Calculated properties

formula & symmetry & method & B_0 [GPa] & observed \\
\hline
Co2Ni9Pd & No. 123 & r2SCAN & 211 & - \\
Sc2GeO5 & No. 15 & r2SCAN & 154 & - \\
Rb2BiMoO4(PO4) & Ibca & r2SCAN & 51 & - \\
ZnSnTeO6 & No. 163 & r2SCAN & 192 & - \\
Ba2Sc2O5 & No. 123 & r2SCAN & 116 & - \\
CuIn2Se3S & No. 1 & r2SCAN+rVV10 & 40 & - \\
Sr2Sb3 & No. 14 & r2SCAN+rVV10 & 36 & - \\
rock-salt EuSe & - & r2SCAN+rVV10 & 50 & bulk modulus 52 GPa (cubic) \\
ZrCoB4 & No. 55 & r2SCAN & 263 & - \\
La6Sb3AsP2 & No. 12 & r2SCAN+rVV10 & 66 & - \\
C12H10Br3N2Sb & P-1 & r2SCAN+rVV10 & 18 & - \\
monoclinic Ga2S3 & - & r2SCAN & 38 & bulk modulus 47 GPa (powder, high-pressure X-ray diffraction) \\